{"compound": "monoclinic BiSn₂AgNi₃ (010) surface", "space_group": "Cm", "system": "6.3-Å-thick slab", "method": "r2SCAN+rVV10", "remark": "doubtful: it includes the strain energy of another functional's geometry", "surface energy [J/m²]": 1.16}
{"compound": "ZrPd2Sb", "space_group": "P63/mmc", "system": "Ge substituting for Sb, 1 in 8", "method": "r2SCAN", "density of states within about 0.4 eV of the Fermi level [states/eV per atom]": 0.510}
{"compound": "tetragonal GaTaSc (001) surface", "space_group": "P4/nmm", "system": "14.9-Å-thick slab", "method": "rev-vdW-DF2", "work function [eV]": 3.68}
{"compound": "Mn2CoNi5", "space_group": "P4/mmm", "system": "neutral Mn vacancy (next to 12 Ni), 32-atom cell", "method": "r2SCAN", "density of states within about 0.4 eV of the Fermi level [states/eV per atom]": 0.719, "spin polarisation near the Fermi level [%]": -49.05, "net spin moment of the cell [μB]": 46.22, "largest spin moment on one atom [μB]": 3.691}
{"compound": "rhombohedral Cu₆Co", "space_group": "R3̄m", "method": "r2SCAN", "volume [Å³ per atom]": 11.4}
{"compound": "SrLa3Al8", "space_group": "P3m1", "system": "Ga substituting for Al (site 1 of 4), 1 in 24", "method": "AM05", "density of states within about 0.4 eV of the Fermi level [states/eV per atom]": 0.615}
{"compound": "AgGaO2", "space_group": "Pna21", "system": "(010) surface, 7.1 Å film", "method": "PBEsol", "surface energy [J/m²]": 1.06}
{"compound": "trigonal AlGa₂As₃", "space_group": "P3m1", "system": "neutral Ga vacancy (V_Ga) (site 1 of 4), 36-atom simulation cell", "method": "r2SCAN", "mean outward shift of the defect site's first shell of neighbours [Å]": -0.180, "largest shift of a host atom [Å]": 0.209}
{"compound": "orthorhombic SnCdO₃ (001) surface", "system": "11.0-Å-thick slab", "method": "HSE03", "ionization energy [eV]": 7.42}
{"compound": "trigonal ordered Ga₂.₅Al₁.₅N₃As", "space_group": "P3m1", "system": "substitutional S on the As site (S_As) (next to 4 Ga), substitution level 1/6", "method": "HSE06", "substitution energy [eV]": -2.37}
{"compound": "monoclinic ordered MgAl₁.₅Ga₀.₅O₄", "space_group": "Cm", "method": "EV93", "hole mass (harmonic mean over directions) [m_e]": 2.446}
{"compound": "A15 Nb₃Ge", "space_group": "Pm3̄n", "system": "substitutional Co on the Ge site (Co_Ge), substitution level 1/8", "method": "SevenNet-l3i5 (machine-learned potential)", "substitution energy [eV]": 0.62}
{"compound": "tetragonal In₂Pd", "space_group": "I4/mcm", "system": "neutral Pd vacancy (V_Pd), Pd-rich environment, 24 atoms per supercell", "method": "rSCAN", "remark": "doubtful: it includes the strain energy of another functional's geometry", "formation energy [eV]": 1.59}
{"compound": "AlCu₂", "system": "(001)-cut slab, approximately 11 Å thick, with In on the outermost Al sites", "method": "PBEsol", "mean distance to the nearest neighbour [Å]": 2.549, "height between the outermost atoms [Å]": 10.06, "distance from a replaced site to the nearest atom of the rest of the film [Å]": 2.626}
{"compound": "triclinic FeMo₃S₄", "space_group": "P1̄", "method": "HSE06", "magnetic moment [μB per atom]": 0.50}
{"compound": "hexagonal RuSrO₃", "space_group": "P6₃/mmc", "method": "SevenNet-l3i5 (machine-learned potential)", "shear modulus (Hill average) [GPa]": 34.97, "Young's modulus (Hill average) [GPa]": 95.84, "elastic constant C11 [GPa]": 176.2, "elastic constant C12 [GPa]": 98.44, "elastic constant C13 [GPa]": 87.89, "elastic constant C33 [GPa]": 208.2, "lab value": "RuSrO3 (Pnma): shear modulus 60.1 GPa (sound velocities), Young's modulus 161 GPa (sound velocities)"}
{"compound": "ZrPdHg2", "space_group": "P4/mmm", "method": "LDA", "volume [Å³ per atom]": 18.7}
{"compound": "tetragonal Cr₅MgS₈", "space_group": "I4̄m2", "method": "LDA", "density of states within about 0.4 eV of the Fermi level [states/eV per atom]": 0.326, "spin polarisation near the Fermi level [%]": 93.23, "largest spin moment on one atom [μB]": 3.821}
{"compound": "Hf2PtS3Se3", "system": "Bi substituting for Se (site 1 of 3) in a sheet, 1 in 9", "method": "HSE06", "remark": "doubtful", "work function [eV]": 4.99}
{"compound": "tetragonal RhTa", "space_group": "P4/nmm", "system": "neutral Ta vacancy (V_Ta), Rh-rich environment, 32 atoms per supercell", "method": "PBEsol", "formation energy [eV]": 2.65}
{"compound": "tetragonal NiTiGe₂", "space_group": "P4/nmm", "method": "PET-OMat-S (machine-learned potential)", "formation energy [eV per atom]": -0.46}
{"compound": "orthorhombic ordered MgSe₀.₁S₀.₁Te₀.₈", "space_group": "C222", "method": "PBEsol", "volume [Å³ per atom]": 31.3}
{"compound": "monoclinic MgSr₂PoO₆", "space_group": "C2/m", "system": "neutral O vacancy (V_O) (3-fold site), 30-atom supercell, referenced to the pure elements", "method": "OFR2", "remark": "doubtful: it includes the strain energy of another functional's geometry", "formation energy [eV]": 2.12}
{"compound": "tetragonal Co₄NbTi₅ (110) surface", "space_group": "P4/mmm", "system": "6.3-Å-thick slab", "method": "PBEsol", "density of states within about 0.2 eV of the Fermi level [states/eV per atom]": 0.889, "spin polarisation near the Fermi level [%]": -3.37, "largest spin moment on one atom [μB]": 0.248}
{"compound": "monoclinic ordered MoS₁.₂₅Se₀.₅Te₀.₂₅", "space_group": "Pm", "system": "freestanding sheet, 2 layers thick", "method": "HISS", "remark": "doubtful", "electron affinity [eV]": 3.67}
{"compound": "rhombohedral CrTiMn₂Te₆", "space_group": "R3", "system": "neutral Te-on-Mn antisite defect (Te_Mn) (next to 6 Te and 1 Ti), 30-atom supercell, referenced to the pure elements", "method": "r2SCAN", "formation energy [eV]": 2.09}
{"compound": "monoclinic AuNiY (001) surface", "space_group": "P2₁/c", "system": "13.7-Å-thick slab", "method": "rVV10", "remark": "doubtful: it includes the strain energy of another functional's geometry", "surface energy [J/m²]": 1.50}
{"compound": "Ag4SnBi", "space_group": "F-43m", "system": "Sb substituting for Bi, 1 in 4", "method": "r2SCAN", "substitution energy [eV]": 0.18}
{"compound": "hexagonal Al₃YC₃", "space_group": "P6₃/mmc", "system": "substitutional Zn on the Al site (Zn_Al) (3-fold site), substitution level 1/24", "method": "r2SCAN", "substitution energy [eV]": 2.51}
{"compound": "β-HgS", "space_group": "F-43m", "system": "Zr substituting for Hg, 6.25% Zr", "method": "r2SCAN", "calculated gap between filled and empty levels [eV]": 0.000}
{"compound": "monoclinic ordered CuAl₀.₅In₀.₅O₂", "space_group": "P2/m", "method": "r2SCAN", "volume [Å³ per atom]": 11.7}
{"compound": "cubic ZnRhSc₂ (110) surface", "space_group": "Fm3̄m", "system": "6.9-Å-thick slab", "method": "PBEsol", "density of states within about 0.2 eV of the Fermi level [states/eV per atom]": 0.825}